Computed values

crystal & space group & system & expt. & method & remark & result \\
\hline
trigonal LiHgBiF6 & P3, No. 143 & -0.5% strain applied along the [0001] axis & - & DFT (PBEsol) & without LO-TO splitting & highest zone-center phonon frequency 405 cm-1 \\
trigonal Lu2O3 & P-3m1, No. 164 & pressure: 8 GPa & Lu2O3 (Ia-3) at ambient pressure: band gap = 5.5 eV (optical edge) & HSE12+SOC & - & computed smallest direct gap 6.327 eV \\
orthorhombic Ga3AlPAs3 & Pmm2, No. 25 & -1.5% strain applied along the [010] axis & - & GFN1-xTB (tight binding) & - & energy relative to the unstrained cell 1.475 meV/atom; uniaxial stress, positive in tension -1.388 GPa \\
TaNbSi2C4 & P3m1 & -3% biaxial strain in the (10-10) plane & - & r2SCAN meta-GGA & doubtful & density of states within about 0.2 eV of the Fermi level 0.314 states/eV per atom \\
trigonal In2GaN3 & P-3m1, No. 164 & ε_biax = +2% in the (0001) plane & - & DFT (PBEsol) & - & volume 11.9 Å³/atom \\
rhombohedral AlN & R3m, No. 160 & - & AlN (wurtzite, P63mc): refractive index = 2.15 (300 K, infrared) & HSE06+BSE & - & refractive index at 589 nm with excitons 2.174 \\
BaScS2F & P4/mmm & - & - & DFT (PBEsol) & - & mean electron effective mass 0.33 m_e \\
rhombohedral CdHg2Mn2O5 & R3m, No. 160 & - & - & CHGNet 0.3.0 (machine-learned potential) & - & bulk modulus 85 GPa \\
tetragonal Ba2SrLa3Ca6 & I4mm, No. 107 & ε_biax = +3% in the (110) plane & - & CHGNet 0.3.0 (machine-learned potential) & - & lowest optical phonon at the zone centre (negative if imaginary) 35.01 cm⁻¹ \\
L12 Cu3Ag & - & - & - & HSE06 hybrid DFT & - & volume 13.5 Å³/atom \\
Na2LaO6I & R-3 & - & - & r2SCAN meta-GGA & - & hole mass (harmonic mean over directions) 2.082 m_e \\
BaTiP2 & R-3m & - & - & HSE06 hybrid DFT & - & formation energy -1.06 eV/atom \\
tetragonal CaSr3S4 & P4/mmm, No. 123 & - & - & DFT (PBEsol) & without LO-TO splitting & highest zone-center phonon frequency 278 cm-1 \\
trigonal Ta2Nb3CN4 & P3m1, No. 156 & - & - & r2SCAN meta-GGA & - & resistivity from phonons at 300 K (in the basal plane) 16.92 μΩ cm; resistivity from phonons at 300 K (along c) 142.4 μΩ cm; electron-phonon coupling constant λ 0.229; electrons' mean free path at 300 K 9.285 nm \\
tetragonal Cs2LiOCl & P4/mmm, No. 123 & - & - & MS0 & - & formation energy -1.65 eV/atom \\
RbCd4P2Bi & R-3m & - & - & SOGGA & - & formation energy -0.09 eV/atom \\
tetragonal CaRuO4 & I41/a, No. 88 & - & - & r2SCANh & - & computed smallest direct gap 1.840 eV; largest spin moment on one atom 1.123 μB \\
Hf2SnPbO8 & C2 & - & - & r2SCAN meta-GGA & - & density 9.626 g/cm³; mean distance to the nearest neighbour 2.055 Å; lattice constant a 7.039 Å; lattice constant b 10.62 Å; lattice constant c 5.123 Å; β of the conventional cell 133.1 ° \\
orthorhombic In3GaP3As & Pmm2, No. 25 & with the lattice vectors of In3GaP3Sb & - & MS0 & - & computed smallest direct gap 0.531 eV \\
rhombohedral In2S & R-3m, No. 166 & - & - & DFT (PBEsol) & without LO-TO splitting & highest zone-center phonon frequency 178 cm-1 \\
tetragonal BaGa3Sn & I4mm, No. 107 & - & - & HSE06 hybrid DFT & - & formation energy -0.45 eV/atom \\
B2NP & P-4m2 & at 2 GPa & - & TPSSh & - & computed band gap 1.09 eV \\
MgZnSeS & I41md & - & - & HSE06 hybrid DFT & - & volume 18.3 Å³/atom \\
H2HgF4 & C2/m & at 1.5 GPa & - & HSE06+D3 & - & lowest optical phonon at the zone centre (negative if imaginary) 95.42 cm⁻¹ \\